Simulation summary

SbNS2Cl6 [Immm]
functional: r²SCAN+D4
hole mass (harmonic mean over directions): 1.706 m_e

V2Pt3Zn [P4/mmm]
functional: PET-OMat-S (machine-learned potential)
remark: without LO-TO splitting
top optical phonon: 294 cm-1

Na2LiAu3C6 [R32]
functional: GGA-PBEsol
energy of formation: 0.37 eV/atom

MnAl6Sn2 [P-62m]
functional: r²SCAN
net moment: 0.08 μB/atom

As4SeO7 [P-1]
functional: HSE06+D3(BJ)
calculated band gap: 3.19 eV

LaCoPb2 [Cmcm]
functional: MS-PBEl
remark: doubtful: it includes the strain energy of another functional's geometry
energy of formation: -0.25 eV/atom

MnRu2As [P4/mmm], parallel spin configuration
functional: HSE
calculated band gap: 0.00 eV

Sc2Cu6Ge [C2/m], under 3 GPa pressure
functional: TASK
calculated band gap: 0.00 eV

sodium hexafluorohafnate(IV) [Immm]
functional: HSE
calculated smallest direct gap: 8.722 eV

LaCuAuGa2 [I-4m2]
functional: PET-OMAD-S (machine-learned potential)
shear modulus (Hill average): 16.39 GPa
Young's modulus (Hill average): 46.30 GPa
elastic constant C11: 115.2 GPa
elastic constant C12: 64.15 GPa
elastic constant C13: 77.85 GPa
elastic constant C33: 132.9 GPa

RhPd5 [Cmmm]
functional: r²SCAN
bulk modulus: 199 GPa

L21 MnFe2Si
functional: LDA
net moment: 0.75 μB/atom
expt.: saturation moment per atom 0.525 μB (magnetization)